Simulation summary

| Crystal | Space group | Case | Method | Remark | Result | measured |
|---|---|---|---|---|---|---|
| Pb2CN2Br2 | C2/m | - | PET-OMAD-S (machine-learned potential) | - | E_form -0.4 eV atom⁻¹ | - |
| Nb2C | P-3m1 | (11-20)-oriented surface, d_slab = 4.7 Å | DFT (r2SCAN) | - | mean density of states in a window of roughly ±0.2 eV centred on EF 0.792 states/eV per atom | - |
| Zn4Mg3O7 | R3 | neutral V_O center (site 3 of 3), pure-element reservoirs, 28-atom supercell | hybrid DFT (HSE06) | doubtful: it includes the strain energy of another functional's geometry | defect formation energy 5.0 eV | - |
| Ag3Rb2CsAs2 | R-3m | neutral Rb_Cs center, pure-element reservoirs, 32-atom supercell | DFT (r2SCAN) | - | defect formation energy 0.2 eV | - |
| ZrSc5N6 | C2/m | C_N center (site 2 of 2), 1/18 substitution | DFT (PBEsol) | - | ΔE_sub 3.0 eV | - |
| LaCaBa | P4/nmm | neutral Ca_La center, supercell of 24 atoms | HSE12s | - | mean density of states in a window of roughly ±0.4 eV centred on EF 1.273 states/eV per atom | - |
| Sn5PbSe6 | C2/m | (010)-oriented surface, d_slab = 19.0 Å | r2SCAN+rVV10 | - | γ_surf 0.5 J m-2 | - |
| Ba2GeBi5 | I4mm | - | DFT (r2SCAN) | - | a 7.090 Å; unit cell dimension c 10.92 Å | - |
| Zr2HfSe2Te4 | Cm | isolated sheet, 2 monolayers | rVV10 | - | cleaving energy 0.4 J m-2 | - |
| Ru3B | Cmcm | (110)-oriented surface, d_slab = 13.3 Å | DFT (r2SCAN) | - | γ_surf 3.5 J m-2 | - |
| W2Ti | I4/mmm | - | MACE-MPA-0 (machine-learned potential) | - | E_form -0.1 eV atom⁻¹ | - |
| Ga2Au2YBa7 | Cm | mid pair | hybrid DFT (HSE06) | - | mean density of states in a window of roughly ±0.4 eV centred on EF 0.758 states/eV per atom | - |
| Cu3SbSe4 | Pmn21 | - | AM05 | - | mean density of states in a window of roughly ±0.4 eV centred on EF 0.378 states/eV per atom | - |
| CuPtSc | I4mm | (100)-oriented surface, d_slab = 6.7 Å | DFT (r2SCAN) | - | mean density of states in a window of roughly ±0.2 eV centred on EF 0.553 states/eV per atom | - |
| GaInLa2O6 | P21/c | - | DFT (PBEsol) | - | E_form -2.7 eV atom⁻¹ | - |
| Sn3Cu2 | R-3c | (0001)-oriented surface, d_slab = 7.9 Å | hybrid DFT (HSE06) | doubtful: it includes the strain energy of another functional's geometry | γ_surf 0.9 J m-2 | - |
| Zn2Ag3CuSi2S8 | P1 | - | hybrid DFT (HSE06) | - | calculated band gap 2.5 eV | - |
| Mo6Ta | R-3 | (11-20)-oriented surface, d_slab = 11.8 Å | DFT (r2SCAN) | - | mean density of states in a window of roughly ±0.2 eV centred on EF 0.747 states/eV per atom | - |
| W2Nb2S7Te | Cm | Bi_Nb center (6-fold site), 1/8 substitution | HSE06+D3(BJ) | doubtful: the cells may differ in a second way, such as a distortion that only some of them made, so their differences needn't come from the stated change | mean density of states in a window of roughly ±0.4 eV centred on EF 0.220 states/eV per atom | - |
| IrB2 | Pmmn | (001)-oriented surface, d_slab = 8.0 Å | HSE12s | - | mean density of states in a window of roughly ±0.2 eV centred on EF 0.275 states/eV per atom | - |
| NbHf3CN2 | Imm2 | neutral V_Nb center, pure-element reservoirs, 35-atom supercell | r2SCAN-L | doubtful: it includes the strain energy of another functional's geometry | defect formation energy 3.2 eV | - |
| Pd5MnAs | P4/mmm | - | DFT (r2SCAN) | - | a 3.961 Å; unit cell dimension c 6.946 Å | - |
| Bi2Al4O9 | Pbam | Ru substituting for Bi, 1 in 4 | DD-RSH-CAM | - | calculated maximum bandgap in the neighbourhood of the Fermi energy 4.303 eV; calculated energy separation between the highest filled and lowest empty states 4.303 eV; net spin magnetic moment per cell 1 μB; largest atomic spin magnetic moment 0.895 μB | - |
| NaIn2I3 | Immm | (001) surface, 21.5 Å film | DFT (PBEsol) | - | γ_surf 0.1 J m-2 | - |
| SnPbO3 | R-3 | - | HSE12s+SOC | - | calculated lowest direct band-gap energy E_dir 4.302 eV | SnPbO3 (Fd-3m): band gap 2.8 eV (powder, UV-vis diffuse reflectance) |
| ordered Cd0.4Hg0.6Te | Imm2 | (100)-oriented surface, d_slab = 6.9 Å | DFT (PBEsol) | - | γ_surf 0.2 J m-2 | - |
| SnZrHf2Se8 | P3m1 | Br_Se center (site 3 of 8), 1/24 substitution | r2SCAN+D3(BJ) | - | a 3.775 Å; unit cell dimension c 24.86 Å; average distance from the impurity site to the 3 nearest atoms 2.835 Å; volumetric strain based on volume per atom -0.096 % | - |
| TaKN2 | I-42d | O_N center, 1/16 substitution | DFT (r2SCAN) | - | a 5.847 Å; unit cell dimension c 8.616 Å; average distance from the impurity site to the 2 nearest atoms 1.964 Å; volumetric strain based on volume per atom 0.327 % | - |
| Ti4VAl2C3 | R3m | - | HISS | - | mean density of states in a window of roughly ±0.4 eV centred on EF 0.287 states/eV per atom | - |
| Pd5Cu7 | C2/m | Pt substituting for Pd (next to 10 Cu and 2 Pd), 10% Pt | DFT (PBEsol) | - | mean density of states in a window of roughly ±0.4 eV centred on EF 0.568 states/eV per atom | - |
| Sn2BaO3 | Pca21 | P_O center (site 2 of 3), 1/12 substitution | hybrid DFT (HSE06) | doubtful: a missing or small moment may come from starting with too little spin, or none | calculated maximum bandgap in the neighbourhood of the Fermi energy 1.206 eV; calculated energy separation between the highest filled and lowest empty states 0.000 eV | - |
| Be2GeSiP4 | I-4 | - | hybrid DFT (HSE06) | - | calculated maximum bandgap in the neighbourhood of the Fermi energy 1.627 eV; calculated energy separation between the highest filled and lowest empty states 1.627 eV | - |